First-principles data

Formula & Space group & System & experiment & Method & Remark & Result \\
\hline
BaSrSn₂H₁₂ & R-3m & - & - & r2SCAN & doubtful: it includes the strain energy of another functional's geometry & E_f -0.07 eV per atom \\
Pt₂PdNi₄ & R3m & no spin & - & PBEsol & - & computed bandgap energy 0.00 eV \\
GdCuSTe & R-3m & +1% uniaxial strain along [0001] & - & HSE06 & - & highest spin moment of any atom 6.870 μ_B \\
Sr₄Se₃ & R-3m & - & - & PET-OMat-S (machine-learned potential) & without LO-TO splitting & maximum zone-center phonon frequency (no LO-TO splitting) 166 cm-1 \\
Ti₆SiC₂F₆ & P-31m & - & - & HSE06 & - & computed bandgap energy 0.30 eV \\
TiAg₄Cu₅ & P3m1 & - & - & PBEsol & doubtful & average DOS within approximately ±0.2 eV of the Fermi level 0.416 states/eV per atom \\
CrTi₅ZrN₇ & R3m & - & - & PET-OMat-S (machine-learned potential) & - & GH 148.4 GPa; Young's modulus (Voigt–Reuss–Hill average) 373.6 GPa; elastic stiffness constant C11 461.5 GPa; elastic stiffness constant C12 165.8 GPa; elastic stiffness constant C13 166.8 GPa; elastic stiffness constant C33 401.3 GPa \\
Na₂MgSnS₄ & I-42m & - & - & PET-MAD-S 1.6+D3(BJ) (machine-learned potential) & - & E_f -1.22 eV per atom \\
PuAl & P4/mmm & - & - & OFR2 & doubtful: it includes the strain energy of another functional's geometry & E_f -0.36 eV per atom \\
Ti₂Co₃NiSi₄ & C222 & - & - & MS1 & - & average DOS within approximately ±0.2 eV of the Fermi level 0.538 states/eV per atom \\
Rh3Co4Ti & Pmm2 & - & - & SevenNet-0 (machine-learned potential) & - & E_f -0.14 eV per atom \\
Mn₅Ni & Amm2 & - & - & PBEsol & - & average DOS within approximately ±0.2 eV of the Fermi level 1.307 states/eV per atom \\
Zr₃TiO₈ & P-43m & - & - & LDA+U & - & computed bandgap energy 3.61 eV \\
TaCu₂ & Fd-3m & - & - & PBEsol & - & Poisson's ratio (Voigt–Reuss–Hill average) 0.363; polycrystalline longitudinal sound velocity 4.623 km s⁻¹; aggregate shear-wave velocity VS 2.142 km s⁻¹; θD^el 303.2 K \\
zircon-type ScVO4 & I41/amd & - & optical gap = 3.49 eV (77 K, lowest band of the luminescence excitation spectrum) & HSE06 & - & computed bandgap energy 4.24 eV \\
Pt₂Pd₃Si₄ & P3m1 & on the lattice of Pt2Ni3Si4 & - & r²SCAN+rVV10 & - & average DOS within approximately ±0.2 eV of the Fermi level 0.357 states/eV per atom \\
AlTi2NbN4 & R3m & - & - & PBEsol & - & volume 9.4 Å³ per atom \\
C₁₈H₁₀Cl₂O₂Se₂ & P2₁/c & - & - & rVV10 & doubtful & hole effective mass (harmonic mean over directions) 1.725 mₑ \\
Al6AsN5 & P31m & - & - & PBEsol & - & elastic stiffness constant C33 322.9 GPa; elastic stiffness constant C44 83.58 GPa; Poisson's ratio (Voigt–Reuss–Hill average) 0.264; polycrystalline longitudinal sound velocity 9.034 km s⁻¹; aggregate shear-wave velocity VS 5.117 km s⁻¹; θD^el 741.2 K \\
CoC4N2H4Cl2 & Cmmm & - & - & rVV10 & - & computed bandgap energy 0.31 eV \\
TaZn₃ & I4/mmm & - & - & PBEsol & without LO-TO splitting & maximum zone-center phonon frequency (no LO-TO splitting) 216 cm-1 \\
RbErS₂ & R-3m & +1% uniaxial strain along [1-100] & unstrained RbErS2 (R-3m): a = 4.026, c = 22.802 Å (293 K, diffraction) & PBEsol & - & c-axis length 22.54 Å; density 5.004 g/cm³; average nearest-neighbor distance 2.866 Å; shortest Rb–neighbor distance in the first coordination shell 3.281 Å; distance from Rb to its farthest first-shell neighbor 3.286 Å; ⟨ε⊥⟩ -0.383 % \\
Ni₅Al₄Ge & P4/mmm & - & - & MACE-MPA-0 (machine-learned potential) & - & volume 12.1 Å³ per atom \\
C₄O₂S₄ & P2₁/c & at 0.5 GPa & - & rVV10 & - & effective mass of electrons 3.08 mₑ \\